compound & symmetry & system & functional & remark & result & experiment \\
\hline
hexagonal Y$_3$CdAlS$_7$ & P6$_3$, No. 173 & +1.5% biaxial strain in the (0001) plane & PW91 & doubtful: it includes the strain energy of another functional's geometry & elastic strain energy -2.763 meV per atom & - \\
tetragonal KLaHf$_2$O$_6$ & P4/mmm, No. 123 & - & GGA-PBEsol & - & bulk elastic modulus 179 GPa & - \\
orthorhombic Sn$_2$PBr & Amm2, No. 38 & at 1.5 GPa & rVV10 & - & volume 27.1 Å^3/atom & - \\
AlIn2GaAs4 & P-42m & +1.6% uniaxial strain along [001], other dimensions held & rSCAN & - & reciprocal of the direction-averaged inverse hole effective mass 0.101 mₑ & - \\
orthorhombic Sr$_2$HfTiO$_6$ & Amm2, No. 38 & -3% biaxial strain in the (001) plane & GGA-PBE & - & mean in-plane stress (negative in compression) -10.14 GPa & - \\
tetragonal InGe & I$\bar{4}$m2, No. 119 & - & r²SCAN & - & enthalpy of formation 0.23 eV atom⁻¹ & - \\
monoclinic NaAgO$_2$ & C2/m, No. 12 & +3% shear strain between [010] and [100] & PET-OMat-S (machine-learned potential) & - & elastic strain energy 0.485 meV per atom; shear stress τ 0.381 GPa & - \\
TaMoSe$_4$ & - & 2D form & RPBE & - & density of states within about 0.2 eV of the Fermi energy 0.574 states/eV per atom & - \\
monoclinic Li$_2$TaNbO$_6$ & C2, No. 5 & +2% uniaxial strain along [001] & rSCAN & doubtful & reciprocal of the direction-averaged inverse hole effective mass 1.564 mₑ & - \\
NbZnLi2O4 & No. 187 & - & PET-OMat-S (machine-learned potential) & without LO-TO splitting & highest phonon wavenumber at q = 0 (without LO–TO splitting) 723 cm⁻¹ & - \\
TiS2 & P-3m1 & - & DFT-LDA & without LO-TO splitting & highest phonon wavenumber at q = 0 (without LO–TO splitting) 391 cm⁻¹ & - \\
trigonal Ga$_3$P$_2$As & P3m1, No. 156 & - & r2SCAN+rVV10 & - & bulk elastic modulus 85 GPa & - \\
cinnabar-type HgTe & - & - & GW (G₀W₀@PBE) & - & theoretical minimum direct band gap 1.119 eV & HgTe (F-43m): band gap = 0.0 eV (300 K) \\
orthorhombic TiVO$_4$ & Pmn2$_1$, No. 31 & - & r2SCAN+D3(BJ)-ATM & doubtful: it includes the strain energy of another functional's geometry & total energy with respect to the I$\bar{4}$m2 structure -22.73 meV per atom & - \\
trigonal Be$_3$ZnS$_2$Se$_2$ & P3m1, No. 156 & - & GGA-PBEsol & - & theoretical minimum direct band gap 3.208 eV & - \\
monoclinic TaW$_7$ & P2/m, No. 10 & - & EAM (force field) & - & bulk elastic modulus 294 GPa & - \\
CoNiSi2 & P4/mmm & - & GFN1-xTB (tight binding) & - & volume 11.7 Å^3/atom & - \\
tetragonal InBAs$_2$ & P$\bar{4}$m2, No. 115 & +1.5% biaxial strain in the (001) plane & DFT-LDA & - & volume 20.0 Å^3/atom & - \\
trigonal SnMoSe$_4$ & P3m1, No. 156 & at 4 GPa & DFT-LDA & - & theoretical bandgap 0.00 eV & - \\
InScAl2N4 & Cm & - & GGA-PBEsol & - & electron band mass 0.26 mₑ & - \\
orthorhombic HfVTi$_2$O$_8$ & Cmm2, No. 35 & - & MS2 & doubtful: it includes the strain energy of another functional's geometry & enthalpy of formation -3.16 eV atom⁻¹ & - \\
hexagonal WSSe & P$\bar{6}$m2, No. 187 & - & LDA+SOC & - & theoretical bandgap 0.70 eV & WSSe (P3m1): optical gap = 1.89 eV (film, 1 layer, 4 K, reflectance contrast and photoluminescence) \\
rhombohedral SrCaNCl & R3m, No. 160 & +1.2% biaxial strain in the (0001) plane & GGA-PBE & without LO-TO splitting & highest phonon wavenumber at q = 0 (without LO–TO splitting) 386 cm⁻¹ & - \\
tetragonal FeCrVO$_6$ & P4$_2$nm, No. 102 & - & PBE+U & - & theoretical E$_g$ sampled on the k-grid (possibly larger than the full-zone gap, set to 0 when less than 0.1 eV) 0.23 eV & - \\